Computed values

With DFT-r2SCAN, we obtain for Mg2Pd5Ag3Au2 [Cm] a ρ_calc of 11.15 g/cm3, a mean nearest-neighbour distance of 2.783 Å, a unit-cell parameter a of 12.00 Å, a b of 4.052 Å, a unit-cell parameter c of 8.892 Å and a conventional-cell β of 116.6 deg.
With DFT-r2SCAN, we obtain for MoGe2 [Pnma] a ρ_calc of 8.497 g/cm3, a mean nearest-neighbour distance of 2.592 Å, a unit-cell parameter a of 6.351 Å, a b of 3.461 Å, a unit-cell parameter c of 8.578 Å and a mean bond length at the Mo site for 9-fold coordination of 2.673 Å. Experimentally, MoGe2 (Pnma) has a = 6.343, b = 3.451, c = 8.582 Å (diffraction, on the paper's own axes). Experimentally, MoGe2 (β, MoSi2 type, I4/mmm) has a density of 8.91 g/cm³ (X-ray).
With DFT-HSE06, we obtain for CaPb₃O₂Po₂ [Imma] a ρ_calc of 8.487 g/cm3, a mean nearest-neighbour distance of 2.594 Å, a unit-cell parameter a of 6.767 Å, a b of 6.783 Å, a unit-cell parameter c of 18.96 Å and an average Pb nearest-neighbor distance of 2.450 Å.
With DFT-r2SCAN, we obtain for ScNiPt₄ [Cmmm] a ρ_calc of 14.90 g/cm3, a mean nearest-neighbour distance of 2.588 Å, a unit-cell parameter a of 5.282 Å, a b of 8.456 Å, a unit-cell parameter c of 4.411 Å and a mean bond length at the Ni site for 6-fold coordination of 2.529 Å.
With r2SCAN+D3(BJ), we obtain for Hf₂Te₃SCl₄ [Cm] a ρ_calc of 5.614 g/cm3, a mean nearest-neighbour distance of 2.535 Å, a unit-cell parameter a of 6.485 Å, a b of 12.43 Å, a unit-cell parameter c of 7.254 Å and a conventional-cell β of 112.5 deg.
With DFT-HSE06, we obtain for Nb₄Fe₂NiPtSn₄ [I4̄] a ρ_calc of 9.332 g/cm3, a mean nearest-neighbour distance of 2.545 Å, a unit-cell parameter a of 6.003 Å, a unit-cell parameter c of 11.97 Å, a mean bond length at the Pt site for 8-fold coordination of 2.664 Å and a mean bond length at the Ni site for 8-fold coordination of 2.597 Å.
With DFT-r2SCAN, we obtain for MgNi₆AsP₃ [Amm2] a ρ_calc of 6.770 g/cm3, a mean nearest-neighbour distance of 2.290 Å, a unit-cell parameter a of 3.447 Å, a b of 6.732 Å, a unit-cell parameter c of 11.50 Å and a mean bond length at the As site for 6-fold coordination of 2.399 Å.
Calculations on FePt₆ [Immm] with DFT-PBEsol yield a ρ_calc of 19.91 g/cm3, a mean nearest-neighbour distance of 2.691 Å, a unit-cell parameter a of 2.736 Å, a b of 3.856 Å, a unit-cell parameter c of 19.39 Å and a mean bond length at the Pt site for 12-fold coordination of 2.750 Å.
With DFT-r2SCAN, we obtain for Ta₄NbAu [Amm2] a ρ_calc of 15.84 g/cm3, a mean nearest-neighbour distance of 2.802 Å, a unit-cell parameter a of 3.402 Å, a b of 4.634 Å, a unit-cell parameter c of 13.49 Å and a mean bond length at the Nb site for 8-fold coordination of 2.833 Å.
Calculations on Ti6In2Se [Fm-3m] with DFT-HSE06 yield a ρ_calc of 5.887 g/cm3, a mean nearest-neighbour distance of 2.602 Å, a unit-cell parameter a of 8.760 Å and a mean bond length at the In site for 12-fold coordination of 3.109 Å.
With DFT-r2SCAN, we obtain for In3GaAl2N3AsP2 [P1] a ρ_calc of 5.031 g/cm3, a mean nearest-neighbour distance of 2.141 Å, a unit-cell parameter a of 6.313 Å, a b of 6.330 Å, a unit-cell parameter c of 7.141 Å and an average Ga nearest-neighbor distance of 1.983 Å.
Calculations on Sc₈Ir₂Cu₃AuIn₂ [Pm] with DFT-r2SCAN yield a ρ_calc of 7.622 g/cm3, a mean nearest-neighbour distance of 2.765 Å, a unit-cell parameter a of 8.163 Å, a b of 4.712 Å, a unit-cell parameter c of 8.177 Å and a conventional-cell β of 109.5 deg.
With DFT-PBEsol, we obtain for Cu₃AgBi₂O₈ [P1̄] a ρ_calc of 8.421 g/cm3, a mean nearest-neighbour distance of 1.965 Å, a unit-cell parameter a of 5.774 Å, a b of 5.865 Å, a unit-cell parameter c of 6.339 Å and a mean bond length at the Cu site for 4-fold coordination of 1.886 Å.
Calculations on TiWCo5RuAl4 [Pmmm] with DFT-r2SCAN yield a ρ_calc of 8.125 g/cm3, a mean nearest-neighbour distance of 2.496 Å, a unit-cell parameter a of 2.941 Å, a b of 4.160 Å, a unit-cell parameter c of 12.29 Å and a mean bond length at the Ru site for 8-fold coordination of 2.585 Å.
With DFT-r2SCAN, we obtain for ordered Ta₀.₅Nb₂.₅W₂Mo₂ [Amm2] a ρ_calc of 12.61 g/cm3, a mean nearest-neighbour distance of 2.730 Å, a unit-cell parameter a of 3.205 Å, a b of 4.568 Å, a unit-cell parameter c of 31.76 Å and a mean bond length at the Ta site for 8-fold coordination of 2.816 Å.
Calculations on ordered In₀.₂Ga₀.₈P₀.₆As₀.₄ [Imm2] with DFT-HSE06 yield a ρ_calc of 4.761 g/cm3, a mean nearest-neighbour distance of 2.393 Å, a unit-cell parameter a of 3.969 Å, a b of 19.86 Å, a unit-cell parameter c of 5.631 Å and a mean bond length at the Ga site for 4-fold coordination of 2.412 Å.